Computed values

According to rVV10, C6H16Al2Cl4N2 (P-1, no. 2) (under 1 GPa) has a volume of 10.4 Å³ per atom. At the SevenNet-l3i5 (machine-learned potential) level, VNi5 (F-43m, no. 216) shows a volume of 11.4 Å³ per atom. According to PBEsol, Y2FeO4 (I4/mmm, no. 139) has a density of states within about 0.2 eV of the Fermi level of 0.281 states/eV per atom, a spin polarisation near the Fermi level of -64.53 % and a largest spin moment on one atom of 2.257 μB. At the PBEsol level, Zr4InGa (C2/m, no. 12) shows a calculated band gap of 0.00 eV. According to r2SCAN+SOC, Hf3AlC (Cmcm) (remark: doubtful: it includes the strain energy of another functional's geometry) has a formation energy of -0.71 eV per atom. At the r2SCAN+D3(BJ) level, WReS2Te2 (P-3m1, no. 164) shows a density of states within about 0.4 eV of the Fermi level of 0.372 states/eV per atom. According to SevenNet-l3i5 (machine-learned potential), Pb2HgO2Cl2 (C2/m, no. 12) has a formation energy of -1.00 eV per atom. At the optPBE-vdW level, Ag2InBS4 (I-4, no. 82) shows a hole mass (harmonic mean over directions) of 0.803 m_e. At the vdW-DF3-opt2 level, L1₂-ordered Pt3Ag (+1% uniaxial strain parallel to [110]) shows a volume of 15.7 Å³ per atom. In the lab, unstrained Pt3Ag (Pm-3m) shows a volume of 14.83 Å³/atom (diffraction). According to PBEsol, UNi4Al (F-43m, no. 216) (ε_biax = +2% in the (001) plane) has a lowest optical phonon at the zone centre (negative if imaginary) of -52.79 cm⁻¹. According to LDA, hafnium monosilicide (Fm-3m, no. 225) has a formation energy of -0.61 eV per atom. Experiment gives HfSi (Pnma) a formation enthalpy of -34 kcal/mol (298 K, listed as formation energy). According to MACE-MPA-0 (machine-learned potential), Ge4Te3Se (Pm-3m, no. 221) has a longitudinal speed of sound in a polycrystal of 3.967 km/s, a transverse speed of sound in a polycrystal of 2.312 km/s and an elastic Debye temperature of 257.7 K. At the PBEsol level, GdYO4 (Cm) (on the lattice of LuYO4) shows a magnetic moment of 1.17 μB per atom. At the PBEsol level, Li2ZnSn (F-43m, no. 216) shows a formation energy of -0.34 eV per atom. According to rVV10+U, C6H23N3NiO7Se (P-1, no. 2) (at the lattice parameters of C6H23N3NiO7S) has a calculated band gap of 2.65 eV. According to PBEsol, Cd3HgS4 (R3m, no. 160) (+3% biaxial strain in (11-20), no Poisson relaxation) (remark: doubtful: two programs disagree under PBEsol) has an energy relative to the unstrained cell of 16.89 meV/atom. At the PET-MAD-S 1.6 (machine-learned potential) level, Sc5InN6 (P4/mmm, no. 123) shows an elastic constant C44 of 154.9 GPa, a Poisson's ratio (Hill average) of 0.195, a longitudinal speed of sound in a polycrystal of 8.784 km/s, a transverse speed of sound in a polycrystal of 5.408 km/s and an elastic Debye temperature of 787.1 K. At the PBE0@PBE level, gold(III) chloride (P21/c, no. 14) shows a calculated band gap of 3.16 eV. At the HSE06 level, chalcopyrite copper aluminum diselenide (+3% biaxial strain in (100), no Poisson relaxation) shows a mean distance to the nearest neighbour of 2.453 Å, a shortest distance from Al to its first shell of neighbours of 2.436 Å and a longest distance from Al to its first shell of neighbours of 2.438 Å. According to rVV10, C4H10N12O8 (C2/c) (at 6 GPa) has a volume of 8.2 Å³ per atom. As measured, C4H10N12O8 (C2/c) at ambient pressure has a volume of 10.27 Å³/atom (296 K, diffraction). At the PBEsol level, Sr3GeO5 (P-43m, no. 215) shows a Poisson's ratio (Hill average) of 0.333, a longitudinal speed of sound in a polycrystal of 5.358 km/s, a transverse speed of sound in a polycrystal of 2.679 km/s and an elastic Debye temperature of 352.2 K. At the PBEsol level, RuPd4NiSi3 (Amm2, no. 38) shows a density of states within about 0.2 eV of the Fermi level of 0.488 states/eV per atom, a shear modulus (Hill average) of 42.84 GPa, a Young's modulus (Hill average) of 120.2 GPa, a Poisson's ratio (Hill average) of 0.403, a longitudinal speed of sound in a polycrystal of 5.337 km/s and a transverse speed of sound in a polycrystal of 2.148 km/s. According to r2SCAN, ZrCoSi3 (Cmmm, no. 65) has a density of states within about 0.2 eV of the Fermi level of 0.292 states/eV per atom. At the HSE06+BSE level, tetragonal yttrium niobate (ε_biax = +2% in the (001) plane) shows a binding energy of the lowest direct exciton of 0.921 eV, an energy of the lowest bright exciton of 4.792 eV, an onset of strong absorption (10 per μm) of 4.982 eV, a reflectance at 589 nm of 14.04 % and a refractive index at 589 nm of 2.199. According to r2SCAN, CsRb3P2I10 (Pmm2, no. 25) has a volume of 46.3 Å³ per atom. At the PBEsol level, U2Fe2Ga (P4/mbm) shows a volume of 15.9 Å³ per atom. According to rev-vdW-DF2, Ca2MnCl6 (R-3) has a shear modulus (Hill average) of 10.50 GPa, a Young's modulus (Hill average) of 26.68 GPa, an elastic constant C11 of 53.14 GPa, an elastic constant C12 of 15.16 GPa, an elastic constant C13 of 9.22 GPa and an elastic constant C33 of 20.75 GPa. According to rMS-RPBEl, B2 PdAl (Pm-3m) has a density of states within about 0.2 eV of the Fermi level of 0.313 states/eV per atom and a mean Fermi velocity of 10.58 10⁵ m/s. At the PBEsol level, CaSrPBr (R3m, no. 160) shows a hole mass (harmonic mean over directions) of 0.667 m_e. At the HSE06+D3(BJ) level, CuAgIrBr6 (R3, no. 146) (+2.4% biaxial strain in (0001), no Poisson relaxation) shows a calculated band gap of 0.00 eV. According to PBEsol, Pb2HgSe2Te (Cm) has a mean distance from the Pb site to its 4 nearest neighbours of 3.042 Å. At the PBEsol+DMFT level, Co2Ni2Cu3 (Imm2) (at 16 GPa) shows a largest lasting moment of a d shell in the paramagnet of 1.039 μB, a largest instantaneous moment of a d shell of 1.623 μB and a mass enhancement of the quasiparticles of 2.464.